First-principles data

Co3Pd5Ni2 (P3m1); PBEsol; N(E) within ~0.4 eV of EF 1.239 states/eV per atom; electron spin polarization in an energy window around EF -58.03 %; largest on-site spin moment 2.013 μ_B
BaZnOS (P3m1); HSE03; calculated maximum bandgap in the neighbourhood of the Fermi energy 3.284 eV; calculated highest occupied to lowest unoccupied eigenvalue gap 3.284 eV; vs measured: BaZnOS (Cmcm): optical gap = 3.9 eV (give or take 0.3, at an unstated temperature, by diffuse-reflectance spectroscopy)
orthorhombic CaScNi2Al4 (Amm2), (010) slab, slab thickness = 6.0 Å; HISS; N(E) within ~0.2 eV of EF 0.561 states/eV per atom
GaAl3PAs3 (Amm2), In substituting for Al (next to 4 As), 1 in 18; PBEsol (remark: doubtful: it relaxed to a cell whose proportions differ from the given one's by over 8%); substitution energy 0.7 eV
BaPdS2, (110)-cut slab, about 11 Å thick, with strontium in place of the outermost barium; HSEsol; calculated electronic band gap 1.5 eV
Y3Si (Pnma), neutral Y vacancy (3-fold site), 32-atom cell, Y-rich; PBEsol; E_f 2.1 eV
rhombohedral InSb3SeTe5 (R3m), neutral selenium antisite on the tellurium site (site 4 of 5), 40-site supercell; r²SCAN+D3(BJ); average nearest-neighbor outward relaxation at the defect site -0.048 Å; displacement d_max of the most displaced host atom 0.092 Å
monoclinic ordered MoSe0.25S0.5Te1.25 (Cm); r²SCAN+rVV10; cell volume per atom 23 Å³/atom
gold dialuminide, (311)-cut slab, ~13 Å thick; HSE06; N(E) within ~0.2 eV of EF 0.369 states/eV per atom
Bi2S3 (P-1), neutral S vacancy (2-fold site), 30-atom cell; DD-RSH-CAM (remark: doubtful); calculated maximum bandgap in the neighbourhood of the Fermi energy 0.635 eV; vs measured: undoped Bi2S3 (orthorhombic, Pnma): band gap = 1.3 eV
rhombohedral Ca3TaO6 (R-3), neutral vacancy on the oxygen sublattice (site 1 of 2), 40-site supercell; PBEsol; N(E) within ~0.4 eV of EF 0.757 states/eV per atom
monoclinic Mo3Se4Te2 (Cm); vdW-DF2; hole conductivity effective mass (directional harmonic mean) 1.194 m₀
tetragonal ScPt2Si2 (P4/nmm), scandium-site zirconium, 1 out of 8; r2SCAN; N(E) within ~0.4 eV of EF 0.409 states/eV per atom
orthorhombic ordered AlAs0.6Sb0.4 (Imm2); SCAN; hole conductivity effective mass (directional harmonic mean) 0.309 m₀
tetragonal ordered Mg0.5Zn0.25Cd0.25S0.75Se0.25 (P4/mmm); PBEsol; elastic Debye temperature θD 395.5 K
hexagonal Ca2Zn3Al (P63/mmc), (10-10) slab, slab thickness = 9.6 Å; PBEsol; surface energy 0.9 J/m^2
orthorhombic Sr5Ge2Sb (Fmmm), neutral vacancy on the antimony sublattice, 32-atom simulation cell, with respect to the elemental phases; PBEsol; E_f 3.4 eV
WPt6In (P4/mmm); AM05; N(E) within ~0.4 eV of EF 0.653 states/eV per atom
trigonal AuSnAs (P3m1); BEEF-vdW (remark: doubtful: it includes the strain energy of another functional's geometry); ΔHf 0.0 eV per atom
trigonal In2AlP2As (P3m1), indium-site zinc (site 1 of 4), 1 out of 16; PBEsol; calculated maximum bandgap in the neighbourhood of the Fermi energy 0.540 eV; calculated highest occupied to lowest unoccupied eigenvalue gap 0.000 eV
tetragonal AuCuIn (I4/mmm), (001) slab, slab thickness = 20.4 Å; r2SCAN; mean nearest-neighbour distance 2.699 Å; slab thickness d between the centres of the outermost atoms 17.90 Å; minimum nearest-neighbour distance 2.640 Å
LaCu3Ge2 (P63/mmc), (10-10) surface, 10.6 Å film; r2SCAN; mean nearest-neighbour distance 2.506 Å; slab thickness d between the centres of the outermost atoms 9.359 Å; minimum nearest-neighbour distance 2.283 Å
monoclinic dibismuth triselenide (P21/m), (100) slab, slab thickness = 14.4 Å; mBEEF (remark: doubtful: it includes the strain energy of another functional's geometry); surface energy 0.1 J/m^2
RaCd2Sb2 (P-3m1), (11-20) surface, 12.0 Å film; r²SCAN+SOC; E_vac − E_VBM 3.7 eV
monoclinic Ca2PtLi (Cm); PBEsol; cell volume per atom 27 Å³/atom
orthorhombic ordered PbS0.75Se0.25 (Cmmm), sulfur-site phosphorus (site 3 of 3), 1 out of 12; BEEF-vdW; substitution energy 2.0 eV
trigonal CsNaPbF6 (P312), lead-site indium, doped with 16.7% indium; HSE06; calculated maximum bandgap in the neighbourhood of the Fermi energy 5.158 eV; calculated highest occupied to lowest unoccupied eigenvalue gap 0.000 eV; net spin magnetisation per cell 1 μ_B; largest on-site spin moment 0.163 μ_B
orthorhombic Sc3Ir2Co (Cmmm); PBEsol (remark: without LO-TO splitting); ω_max(Γ) 351 cm-1
Mg2HgZnS4 (P3m1), (11-20) surface, 9.9 Å film; PBEsol+D3(BJ) (remark: doubtful: it includes the strain energy of another functional's geometry); surface energy 0.7 J/m^2
trigonal IrCu3Al6 (P3m1); PET-OMAD-S (machine-learned potential); cell volume per atom 15 Å³/atom
orthorhombic Zn7Se6Te (Imm2), neutral vacancy on the selenium sublattice (site 1 of 3), 28-site supercell; HSE06; calculated maximum bandgap in the neighbourhood of the Fermi energy 2.021 eV; calculated highest occupied to lowest unoccupied eigenvalue gap 2.021 eV
orthorhombic K2BaCuN6O12 (Fmmm), neutral vacancy on the potassium sublattice, 44-atom simulation cell, with respect to the elemental phases; PBEsol; E_f 3.0 eV